Simulation summary

[DFT-r2SCAN] Rh5SiSn (P4/mmm): volume = 14.9 Å³ per atom
[DFT-r2SCAN] Al5Ba6N (R-3c): volume = 33.5 Å³ per atom
[DFT-r2SCAN] HoO6Rb3Tm2 (C2/m): volume = 16.5 Å³ per atom
[r2SCAN+rVV10] C9H9N3O2 (P-1): volume = 8.9 Å³ per atom [expt.: volume 9.28 Å³/atom (298 K, diffraction)]